- CsBaF₃ (R3c, rhombohedral): DFT-r2SCAN optical dielectric constant 2.17, lowest optical phonon frequency at Γ 49 cm⁻¹, highest phonon frequency at Γ with the non-analytical term correction 377 cm⁻¹
- ThAgAsO (P4/nmm, tetragonal): DFT-r2SCAN magnetization M 0.00 Bohr magnetons per atom
- ThRhGa (P-62m, hexagonal): DFT-r2SCAN magnetization M 0.00 Bohr magnetons per atom
- double perovskite Cs₂TlAgBr₆: optB86b-vdW magnetization M 0.00 Bohr magnetons per atom
- LaAcCrS₄ (I4mm, tetragonal): DFT-HSE06 calculated minimum direct band gap 1.21 eV
- MgAl2O4 spinel (Fd-3m): DFT-HSE06 optical dielectric constant 2.87, lowest optical phonon frequency at Γ 267 cm⁻¹, highest phonon frequency at Γ with the non-analytical term correction 859 cm⁻¹ [expt.: electronic permittivity 2.96 (square of refractive index)]
- Zr₂CuSb₃ (P-4m2, tetragonal): r2SCAN+rVV10 cell volume per atom 21.9 A^3/atom [expt.: volume 22.51 Å³/atom (diffraction)]
- K2ZnGeSe4 (I-4): r2SCAN+rVV10 magnetization M 0.00 Bohr magnetons per atom
- Bi₃TeCl₇ (P3m1, trigonal): HSE06+D3 heat of formation -0.93 eV atom⁻¹
- Lu2BiSbS6 (R3): r2SCAN+D4 magnetization M 0.00 Bohr magnetons per atom
- double perovskite Ba₂ScTaO₆ (Fm-3m, cubic): HSE06+D3 magnetization M 0.00 Bohr magnetons per atom
- LaGeSi (I41md): DFT-r2SCAN calculated density 5.77 g/cc, decomposition energy ΔEd (compound minus competing phases) 33 meV per atom, energy of cohesion 4.86 eV atom⁻¹, N(EF) 0.48 per eV per atom
- CsTl2F3 (I4/mmm): DFT-r2SCAN heat of formation -2.15 eV atom⁻¹
- RbTl₂GaF₆ (Fm-3m, cubic): DFT-HSE06 calculated minimum direct band gap 5.97 eV
- sodium tetrabromoaluminate (NaAlBr₄) (I-42m, tetragonal), element: Na: PBEsol, harmonic PBEsol frequency of the lowest zone-center optical mode (imaginary given as negative) 30 cm⁻¹, PBEsol maximum zone-center phonon frequency without the nonanalytic term 394 cm⁻¹, lowest cell-doubling zone-boundary phonon frequency from PBEsol (imaginary frequencies given as negative) -21 cm⁻¹, most negative phonon frequency (PBEsol, 0 if no imaginary modes) -21 cm⁻¹, PBEsol highest phonon frequency ω_max 423 cm⁻¹
- lithium tellurate (Li₂TeO₄) (C2/m, monoclinic), temperature: 300: Boltzmann equation in PET-OMAD, on a structure that the potential relaxed and DFT didn't off-diagonal fraction κOD/κL at 300 K (phonon Boltzmann transport, MLFF) 1 %, four-phonon scattering fraction for heat-carrying phonons at 300 K (BTE, MLIP) 7 %, phonon mean free path at 50% cumulative lattice thermal conductivity at 300 K (BTE, machine-learning potential) 66.3 nm
- tin disulfide (SnS₂) (R-3m, rhombohedral): DFT-HSE06 calculated minimum direct band gap 2.19 eV [expt.: SnS2 (CdI2 type, P-3m1): smallest direct gap 2.88 eV (single crystal, forbidden direct transitions, optical absorption)]
- ErZn₂Ga₂ (I4/mmm, tetragonal): DFT-r2SCAN (remark: 4f moments left out) magnetization M 0.00 Bohr magnetons per atom
- Ba₂TiPoO₆ (R-3, rhombohedral): DFT-r2SCAN m*_DOS,e 4.13 m_0, lightest principal electron mass 1.87 m_0, electron effective mass in the heaviest direction 1.90 m_0, energy separation to the next conduction band at the CBM 0.10 eV, valence-band DOS effective mass 1.03 m_0, minimum eigenvalue of the hole effective-mass tensor 0.43 m_0
- scandium oxychloride (ScOCl) (R-3m, rhombohedral): r2SCAN, averaged at 300 K direction-averaged hole mass 2.31 m_0
- PrBiO₃ (Pnma, orthorhombic): DFT-r2SCAN static εr 27.4
- sodium lanthanum oxide (NaLaO₂) (R-3m, rhombohedral): DFT-r2SCAN heat of formation -2.84 eV atom⁻¹
- ScRuB₂ (Pnma, orthorhombic), wavelength: 633, thickness: 10: r2SCAN, for the best-conducting or the mean polarisation (remark: above a zero of ε1 at 0.27 eV that is too damped to count) lowest plasmon energy for the electric field along the most conductive direction or averaged over directions 21.52 eV
- PdAg₂ (I4/mmm, tetragonal): DFT-r2SCAN magnetization M 0.00 Bohr magnetons per atom